DFT results

Compound, Symmetry, Case, Functional, Remark, Result, experiment
orthorhombic CsSnF3 (cesium tin fluoride), "Pnma, orthorhombic", -, HSE, -, calculated largest eigenvalue gap in the neighborhood of the Fermi level 4.728 eV; calculated occupied-unoccupied gap 4.728 eV, -
orthorhombic ordered TaPtSi0.5Ge0.5, "Pmn21, orthorhombic", -, LAK, -, DOS near EF (about ±0.4 eV) 0.480 states/eV per atom, -
Zr2TiMoC4, P-1, "Ge substituting for C (next to 2 Mo, 1 Ti and 3 Zr), 1 in 16", HSE, -, DOS near EF (about ±0.4 eV) 0.215 states/eV per atom, -
tetragonal Li2BaGeO4, "I-42m, tetragonal", -, BEEF-vdW, -, calculated band-gap energy 4.19 eV, -
orthorhombic yttrium nickel silicide (Y3Ni2Si2), "Immm, orthorhombic", "(100) face, 8.0 Å slab", r²SCAN, -, DOS near EF (about ±0.2 eV) 0.870 states/eV per atom, -
tetragonal BaZnGa2Al intermetallic, "I-4m2, tetragonal", -, SOGGA, -, DOS near EF (about ±0.4 eV) 0.344 states/eV per atom, -
monoclinic Cd2HgAsI3, "Pm, monoclinic", "Cu-on-Cd substitution (site 2 of 2), substituted fraction x = 1/8", HSE, -, calculated largest eigenvalue gap in the neighborhood of the Fermi level 1.110 eV; calculated occupied-unoccupied gap 0.000 eV, -
FeSi-type ruthenium monosilicide, -, "Ca-on-Ru substitution, substituted fraction x = 1/16", SCAN+rVV10, doubtful: it includes the strain energy of another functional's geometry, ΔE_sub 2.99 eV, -
monoclinic hafnium zirconium titanium nitride (HfZr4TiN6), "Pm, monoclinic", "O-on-N substitution (next to 2 Ti and 4 Zr), substituted fraction x = 1/12", GGA-PBEsol, -, DOS near EF (about ±0.4 eV) 0.348 states/eV per atom, -
monoclinic HfTaS3Se, "Pm, monoclinic", "two-dimensional crystal, 2-layer-thick film", HSE06+D3(BJ), -, calculated band-gap energy 0.00 eV, -
monoclinic Sc6Ge2PTe3, "C2/m, monoclinic", "(010) face, 5.9 Å slab", PET-OMAD-S (machine-learned potential), -, surface formation energy 1.32 J m-2, -
rhombohedral calcium silver fluoride (CaAgF3), "R3c, rhombohedral", "neutral antisite Ag on the Ca sublattice, 30 atoms/cell", GGA-PBEsol, -, total magnetic moment per cell 1 μ_B; largest single-site spin moment (m_max) 0.307 μ_B, -
TaVN, P3m1, "(11-20) surface, 4.5 Å film", HSE, -, calculated band-gap energy 0.00 eV, -
tetragonal RhNi intermetallic, "I41/amd, tetragonal", "neutral missing Ni atom, 36 atoms/cell", BEEF-vdW, -, DOS near EF (about ±0.4 eV) 1.668 states/eV per atom, -
Ba2GeSe4, P21/m, -, r²SCAN, -, unit-cell edge length a 7.101 Å; b-axis lattice constant 7.139 Å; c 9.202 Å, "a = 6.996, b = 7.094, c = 9.174 Å (diffraction structure determination, on the paper's own axes)"
ordered Hf0.75Ti0.25SSe, -, two-dimensional crystal, HSE, -, E_vac − E_VBM 6.25 eV, -
trigonal HgZn5S5Se, "P3m1, trigonal", "P-on-S substitution (site 5 of 5), substituted fraction x = 1/20", r2SCAN+D3(BJ), -, ΔE_sub 2.60 eV, -
monoclinic Ga3Al3As5Sb, "Pm, monoclinic", "neutral missing Al atom (site 2 of 3), 24 atoms/cell", r²SCAN, -, mean outward NN displacement Δr around the defect -0.199 Å; max. displacement of host atoms 0.354 Å, -
hexagonal Mn2Fe5Co intermetallic, "P-6m2, hexagonal", "(11-20) face, 6.1 Å slab", MEAM (force field), -, surface formation energy 2.13 J m-2, -
tetragonal Fe5Co intermetallic, "P4/mmm, tetragonal", "neutral antisite Fe on the Co sublattice, 24 atoms/cell", GGA-PBEsol, -, DOS near EF (about ±0.4 eV) 0.862 states/eV per atom; near-EF spin polarization 19.68 %; total magnetic moment per cell 53.12 μ_B; largest single-site spin moment (m_max) 2.441 μ_B, -
V5MnFe4, P4/mmm, -, GGA-PBEsol, -, magnetic moment 0.29 μB/atom, -
MgPtNiAl, F-43m, "(110) surface, 17.0 Å film", r2SCAN+rVV10, -, calculated band-gap energy 0.00 eV, -
YSc7N8, P4/mmm, "C substituting for N (site 3 of 5), 6.25% C", HSE, -, calculated occupied-unoccupied gap 0.000 eV; calculated largest eigenvalue gap in the neighborhood of the Fermi level 0.305 eV, -
Cu4SnPb7, P-43m, -, r²SCAN, -, bulk modulus B 57 GPa, -